Formula	Symmetry	Case	Functional	Remark	Result	experiment
OsAlCl6	R-3m	-	DFT-r2SCAN	not the ground state	largest on-site spin moment 0.696 Bohr magnetons	-
gadolinium silver oxide (GdAgO2)	R-3m, #166	-	DFT-PBEsol	-	largest on-site spin moment 6.845 Bohr magnetons	-
sodium lithium molybdenum fluoride (NaLi2MoF6)	R-3, #148	+3% uniaxial strain along [0001], other dimensions held	TASK	-	largest on-site spin moment 2.717 Bohr magnetons	-
NiCuC4N4	Cmcm, #63	-	r2SCAN+rVV10	-	largest on-site spin moment 0.708 Bohr magnetons	-
MnAl (manganese aluminum)	P4/mmm, #123	at 15 GPa	PBEsol+SOC	-	largest on-site spin moment 1.742 Bohr magnetons; maximum absolute m_orb over all atomic sites 0.036 Bohr magnetons	MnAl (τ, P4/mmm) at ambient pressure: ordered moment = 1.94 μB (for Mn)
potassium praseodymium sulfide (KPrS2)	R-3m, #166	-	r2SCAN+SOC	-	largest on-site spin moment 1.858 Bohr magnetons; maximum absolute m_orb over all atomic sites 0.383 Bohr magnetons	-
VInSbF6	P3, #143	+2% biaxial strain in the (0001) plane, other dimensions held	SCAN+rVV10	-	largest on-site spin moment 2.658 Bohr magnetons	-
beryllium manganese sulfide (BeMn3S4)	Cm, #8	-	HSEsol	-	largest on-site spin moment 4.341 Bohr magnetons	-
nickel tin fluoride (NiSnF6)	R-3, #148	at 5 GPa	HSEsol	-	largest on-site spin moment 1.792 Bohr magnetons	-
potassium neodymium telluride (KNdTe2)	R-3m, #166	-	DFT-HSE06	-	largest on-site spin moment 3.027 Bohr magnetons	-
CoBi2O6	P-31m	+0.8% uniaxial strain along [0001]	DFT-PBEsol	-	largest on-site spin moment 2.138 Bohr magnetons; total energy per atom referenced to zero strain 0.028 meV atom⁻¹	-
cesium sodium molybdenum fluoride (Cs2NaMoF6)	Fm-3m, #225	-	DFT-HSE06	-	largest on-site spin moment 2.002 Bohr magnetons	-
CsOsF6 (cesium hexafluoroosmate(V))	R-3m, #166	on the lattice of FrOsF6	MS-B86bl	-	largest on-site spin moment 2.247 Bohr magnetons	-
calcium manganese fluoride (CaMnF6)	R-3, #148	+1.5% biaxial strain in the (0001) plane	DFT-HSE06	-	largest on-site spin moment 2.644 Bohr magnetons	-
K2MnCl4Br2	I4/mmm, #139	-1.2% biaxial strain in the (001) plane	EV93	-	largest on-site spin moment 3.014 Bohr magnetons	-
CoC2N2S2	C2/m	at 1.5 GPa	DFT (LDA)	-	largest on-site spin moment 0.582 Bohr magnetons	CoC2N2S2 (C2/m) at ambient pressure: ordered moment = 3.02 μB (for Co, 1.5 K, neutron powder diffraction)